C12H6F2N2O2 (P-1): theory against experiment

### Volume
| source | value | notes |
|---|---|---|
| r2SCAN+rVV10 | 10.06 Å³/atom | calculated |
| expt. | 10.90 Å³/atom | 293 K, diffraction |